1. trigonal MnScCsI₆ (P312), biaxial ε∥ = -3%, (0001) plane: HSE highest spin magnetic moment among all atomic sites 4.504 μB
2. orthorhombic MnK₂F₄ (Fmmm), fixed Rb₂MnF₄ cell: mBJ highest spin magnetic moment among all atomic sites 4.631 μB [measured: unstrained MnK2F4 (phase not stated): ordered moment = 4.54 μB (for Mn, 4.2 K, neutron diffraction)]
3. monoclinic CeK₃P₂S₈ (P2₁/c): LDA highest spin magnetic moment among all atomic sites 0.881 μB
4. BaLaFeTiO6 (I-4): HSE (remark: not the ground state) highest spin magnetic moment among all atomic sites 4.198 μB, median optical excitation energy 8.930 eV
5. Cs2ReF6 (P-3m1), +1.5% biaxial strain in the (0001) plane, other dimensions held: r²SCAN highest spin magnetic moment among all atomic sites 2.570 μB, strain-induced change in total energy 0.743 meV/atom, mean biaxial stress (tension positive) 0.935 GPa
6. monoclinic PtNiLa₂O₆ (C2/m), magnetic ordering: UUD: HSE highest spin magnetic moment among all atomic sites 1.677 μB
7. rhombohedral PbVO₂ (R3̄m): r²SCAN (remark: doubtful: two programs disagree under PBEsol) highest spin magnetic moment among all atomic sites 1.753 μB
8. cubic NbCrSr₂O₆ (Fm3̄m), AFM, alternating (001) planes: r²SCAN highest spin magnetic moment among all atomic sites 2.724 μB
9. trigonal CrAgRb₂I₆ (P3̄m1), FM ordering: HSE highest spin magnetic moment among all atomic sites 3.231 μB
10. orthorhombic VOF₂ (Imm2), parallel spin alignment: HSE06+D3(BJ) highest spin magnetic moment among all atomic sites 1.091 μB
11. BeMnTe2 (I-42d): PBEsol+U+SOC highest spin magnetic moment among all atomic sites 4.495 μB, max. abs. orbital moment on a single atom 0.016 μB
12. trigonal ordered La₃MnIn₀.₅Ga₀.₅S₇ (P3), FM ordering: rMS-RPBEl highest spin magnetic moment among all atomic sites 4.350 μB
13. tetragonal MnKOSe (P4/nmm): HSE (remark: not the ground state) highest spin magnetic moment among all atomic sites 4.266 μB
14. RbKNaCuF6 (F-43m): GGA-PBEsol highest spin magnetic moment among all atomic sites 1.094 μB
15. A-type Dy₂O₃: r²SCAN highest spin magnetic moment among all atomic sites 4.833 μB
16. AlB2-type MnB2 (P6/mmm), +2.25% shear strain between [1-100] and [0001]: HISS (remark: doubtful: the result may have an error that comes from the set-up or the analysis) highest spin magnetic moment among all atomic sites 3.640 μB [measured: unstrained MnB2 (P6/mmm): ordered moment = 2.6 μB (powder, for Mn, neutron diffraction)]
17. rhombohedral Cr₂Ba₃O₈ (R3̄m), biaxial ε∥ = +1.5%, (101̄0) plane: HSE highest spin magnetic moment among all atomic sites 0.770 μB
18. trigonal CrCdKBr₆ (P312), +1% biaxial (0001) strain at constant perpendicular cell length: HSE highest spin magnetic moment among all atomic sites 3.062 μB, strain-induced change in total energy 1.014 meV/atom, mean biaxial stress (tension positive) 0.498 GPa
19. trigonal RhScBaO₆ (P3̄1c), biaxial ε∥ = -1%, (0001) plane: HSE highest spin magnetic moment among all atomic sites 1.168 μB
20. rhombohedral TiNiO₃ (R32), biaxial ε∥ = -3%, (0001) plane: GGA-PBEsol (remark: not the ground state) highest spin magnetic moment among all atomic sites 1.475 μB, strain-induced change in total energy 17.86 meV/atom, mean biaxial stress (tension positive) -9.641 GPa [measured: unstrained TiNiO3 (trigonal, R-3): ordered moment = 2.2 μB (for Ni, 4.2 K)]
21. monoclinic Mo₂Y₅O₁₂ (C2/m), +3% uniaxial deformation along [100]: rMS-RPBEl highest spin magnetic moment among all atomic sites 0.335 μB
22. trigonal MnNa₂F₆ (P3̄1m), FM ordering: PBEsol+U highest spin magnetic moment among all atomic sites 2.678 μB
23. monoclinic PuNa₂Cl₆ (C2/m): HSE highest spin magnetic moment among all atomic sites 3.908 μB
24. trigonal Ce₂NOCl (P3m1), P3m1 chemical order, 100% hetero-pairs: HSE highest spin magnetic moment among all atomic sites 0.878 μB
25. monoclinic RuLa₂LiO₆ (C2/m), biaxial ε∥ = -3.6%, (001) plane: r²SCAN highest spin magnetic moment among all atomic sites 1.991 μB, strain-induced change in total energy 25.90 meV/atom, mean biaxial stress (tension positive) -9.768 GPa [measured: unstrained RuLa2LiO6 (P21/c): ordered moment = 2.2 μB (for Ru, give or take 0.2, by neutron diffraction)]
26. orthorhombic CoC₄N₂H₄F₂ (Cmmm): SOGGA11 (remark: not the ground state) highest spin magnetic moment among all atomic sites 2.710 μB
27. trigonal PtCrF₆ (P3̄1c): r2SCAN+rVV10 highest spin magnetic moment among all atomic sites 2.572 μB
28. tetragonal Cr₂HgO₄ (I4₁/amd), biaxial ε∥ = -3%, (100) plane: r²SCAN highest spin magnetic moment among all atomic sites 2.410 μB, mean biaxial stress (tension positive) -7.316 GPa [measured: Cr2HgO4 (Fd-3m): ordered moment = 1.74 μB (for Cr, assuming a single magnetic phase, at a low temperature, by neutron diffraction, on a polycrystal)]
29. tetragonal CoCs₅SO₂ (P4/mmm): GGA-PBEsol highest spin magnetic moment among all atomic sites 1.728 μB, Voigt–Reuss–Hill shear modulus 8.03 GPa, aggregate Young's modulus Y (VRH) 21.49 GPa, elastic stiffness constant C11 38.12 GPa, elastic stiffness constant C12 8.68 GPa, elastic stiffness constant C13 15.15 GPa
30. tetragonal Ag₃Ti₅ (P4/mmm): HSE (remark: doubtful) highest spin magnetic moment among all atomic sites 1.153 μB
31. rhombohedral Ni₂Np (R3̄m), +1.5% uniaxial deformation along [0001]: HSE (remark: doubtful: the result may have an error that comes from the set-up or the analysis) highest spin magnetic moment among all atomic sites 3.446 μB
32. H4Pb2CuO4Br2 (P4mm), on the lattice of H4Pb2CuO4Cl2: HSE highest spin magnetic moment among all atomic sites 0.735 μB